{"formula": "AsAuBrSb", "sg": "P3m1", "case": "at 2 GPa", "xc": "PW91", "density of states within about 0.4 eV of the Fermi level [states/eV per atom]": 0.460}
{"formula": "vaterite calcium carbonate (Ama2 model)", "case": "at 5 GPa", "xc": "PBE", "lowest optical phonon at the zone centre (negative if imaginary) [cm⁻¹]": 95.31, "mean electronic relative permittivity": 2.842, "long-wavelength refractive index (mean over directions)": 1.686, "expt.": "CaCO3 (R-3c) at ambient pressure: electronic permittivity 2.63 (in the basal plane, infrared reflectance); CaCO3 (calcite) at ambient pressure: refractive index 1.658 (at 589 nm, one index of a birefringent crystal)"}
{"formula": "Ga2PSb", "sg": "R3m", "case": "-3% biaxial strain in the (0001) plane", "xc": "r2SCAN", "computed band gap [eV]": 0.00}
{"formula": "ordered Ge0.25Si0.75O2", "sg": "P2/m", "case": "uniaxial strain ε = -0.8% along [100]", "xc": "PET-OMat-S (machine-learned potential)", "energy relative to the unstrained cell [meV/atom]": 0.486, "uniaxial stress, positive in tension [GPa]": -2.333}
{"formula": "ordered Sn0.5Ge0.25Si0.25O2", "sg": "Cmmm", "case": "(001) plane strained biaxially by +4.5%", "xc": "HSE06", "computed band gap [eV]": 2.42}
{"formula": "CrSi2", "sg": "P6422", "xc": "GW (G0W0@PBE)", "computed band gap [eV]": 0.45, "expt.": "band gap 0.3 eV (approximate)"}
{"formula": "zinc blende aluminum nitride", "case": "(111) plane strained biaxially by -2%", "xc": "r2SCAN", "energy relative to the unstrained cell [meV/atom]": 14.25, "mean in-plane stress, positive in tension [GPa]": -11.32}
{"formula": "CoNi3W8 intermetallic", "sg": "Pm-3m", "xc": "SevenNet-0 (machine-learned potential)", "formation energy [eV/atom]": 0.53}
{"formula": "anatase-type zirconium dioxide", "sg": "I41/amd", "xc": "PBEsol", "volume [Å³/atom]": 14.1, "expt.": "ZrO2 (P21/c): volume 11.74 Å³/atom (diffraction)"}
{"formula": "ordered Sn0.25Ge0.5Si0.25O2", "sg": "Pmmn", "xc": "MACE-MPA-0 (machine-learned potential)", "transverse speed of sound in a polycrystal [km/s]": 4.616, "elastic Debye temperature [K]": 709.0}
{"formula": "zirconium vanadium selenide (ZrVSe4)", "sg": "P4/mmm", "xc": "PBE", "largest spin moment on one atom [μB]": 2.423}
{"formula": "C6GeSi5", "sg": "P31m", "case": "(10-10) plane strained biaxially by +1%", "xc": "GW (G0W0@PBE)", "computed band gap [eV]": 3.09}